Simulation summary

When ordered CdS0.6Se0.4 (space group Cm) (-1.5% biaxial strain in the (001) plane) is calculated with Stillinger-Weber (force field), the volume is 25.4 Å³/atom.
In the lab, FeAlO3 (Pna21) shows a volume of 9.82 Å³/atom (30 K, diffraction). When FeAlO3 (space group R32) is calculated with r2SCAN, the volume is 9.3 Å³/atom.
When ordered AlAs0.2Sb0.8 (space group R3m) (+1% biaxial strain in the (0001) plane) is calculated with PBEsol, the volume is 28.4 Å³/atom.
We ran PBE+D3 on SnSiS4 (space group P2) and found that its volume is 24.8 Å³/atom.
When CdHgZn2Se4 (space group P3m1) (P3m1 order with 10% unlike pairs) is calculated with PET-OMAD-S (machine-learned potential), the volume is 25.3 Å³/atom.
We ran SCAN on Hf3Nb2Se10 (space group I4/mmm) and found that its volume is 22.4 Å³/atom.
When V3Si (Pm-3n) is measured, the volume is 13.24 Å³/atom (diffraction). We ran PBEsol on A15 trivanadium silicide (space group Pm-3n) and found that its volume is 12.6 Å³/atom.
When Mn2Fe2CoNi3 (space group P4mm) is calculated with PET-OMat-S (machine-learned potential), the volume is 11.1 Å³/atom.
We ran PBEsol on CrMoN2 (space group Pmm2) and found that its volume is 8.9 Å³/atom.
Experiment gives unstrained Sb2Se2Te (R3m) a volume of 28.79 Å³/atom (diffraction). When Sb2Se2Te (space group R3m) (-1% biaxial strain in the (0001) plane) is calculated with PBE+D3(BJ), the volume is 27.6 Å³/atom.
When NaCo2TlO4 (space group C2/m) is calculated with PBE+U, the volume is 11.6 Å³/atom.
We ran r2SCAN on Hf2ZrNbN4 (space group Cmmm) (-3% uniaxial strain along [001]) and found that its volume is 11.3 Å³/atom.
When InGa2AlO6 (space group R3) (+1.2% biaxial strain in the (0001) plane) is calculated with PBEsol, the volume is 10.3 Å³/atom.
When ordered Sn1.5Ge1.5N4 (space group Pm) is calculated with PBEsol, the volume is 14.3 Å³/atom.
When γ-Nb4N3 (space group I4/mmm) (at 4 GPa) is calculated with SevenNet-l3i5 (machine-learned potential), the volume is 12.0 Å³/atom.
When CaMoO3 (Pnma) at ambient pressure is measured, the volume is 11.84 Å³/atom (diffraction). We ran PBE+SOC on CaMoO3 (space group Pm-3m) (at 20 GPa) and found that its volume is 11.3 Å³/atom.